Calculated properties

IrWSb4C6O6F26 (P1)
functional: HSE06 hybrid DFT
calculated E_gap: 1.96 eV

CuDyBaTe3 (Cmcm)
functional: HSE06 hybrid DFT
remark: 4f levels left out
calculated E_gap: 1.17 eV

NaV3O7 (P1)
functional: r2SCANh
calculated E_gap: 1.78 eV

W17O47 (P2/m)
functional: HSE06 hybrid DFT
calculated E_gap: 0.00 eV

Pt2InTe3 (P-3m1)
functional: r2SCAN+rVV10
calculated E_gap: 0.00 eV

PtLa2BaO5 (P4/mbm)
functional: HSE06 hybrid DFT
calculated E_gap: 3.68 eV

CoCa2Si2O7 (P-421m)
functional: HSE06 hybrid DFT
calculated E_gap: 4.42 eV

aluminate sodalite WAl6Sr4O16 (I-43m)
functional: HSE06 hybrid DFT
calculated E_gap: 5.22 eV

W2AuTmO8 (P2/c)
functional: HSE06 hybrid DFT
remark: 4f levels left out
calculated E_gap: 2.97 eV

CdSiAsP (I212121)
functional: r2SCAN+rVV10
calculated E_gap: 1.44 eV

Bi2GeO5 (C2/m)
functional: HSE06 hybrid DFT
calculated E_gap: 3.87 eV
measured: Bi2GeO5 (orthorhombic, Cmc21): optical gap = 3.35 eV (powder, nanostructure, from absorption edge near 370 nm, nanosheet microflowers, UV-vis diffuse reflectance)

Mo5Y36SeO72 (P-1)
functional: HSE06 hybrid DFT
calculated E_gap: 3.63 eV

La2Ca3SrSb2O12 (P1)
functional: DD-r2SCANH with spin-orbit coupling
calculated E_gap: 7.08 eV

Sr3Ga3Ge2TaO14 (P321)
functional: TASK
calculated E_gap: 5.37 eV

Zr2Lu2O7 pyrochlore
functional: HSE06 hybrid DFT
calculated E_gap: 4.00 eV

GaLiCl4 (P21/c)
functional: DD-r2SCANH with spin-orbit coupling
calculated E_gap: 8.15 eV

InAuI4 (C2/c)
functional: HSE06 hybrid DFT
calculated E_gap: 2.76 eV

SnGeSe2 (Pmc21)
functional: DD-r2SCANH with spin-orbit coupling
calculated E_gap: 1.15 eV

CuAu-type GaCuTe2
functional: HSE06 hybrid DFT
calculated E_gap: 0.70 eV
measured: GaCuTe2 (chalcopyrite, I-42d): band gap = 1.23 eV

m-ZrO2
functional: DD-RSH-CAM with spin-orbit coupling
calculated E_gap: 6.16 eV
measured: band gap = 5.5 eV

Ba3YB9O18 (P63/m)
functional: HSE06 hybrid DFT
calculated E_gap: 7.09 eV

CuLaSrSe3 (Pnma)
functional: HSE06 hybrid DFT
calculated E_gap: 2.09 eV

Zn2TaN3 (Cmc21)
functional: evGW0
calculated E_gap: 3.83 eV
measured: Zn2TaN3 (alloy, P63mc): band gap = 2.4 eV (film, UV-Vis absorption)

antiperovskite Yb3SnO (Pm-3m)
functional: r2SCAN meta-GGA
calculated E_gap: 0.00 eV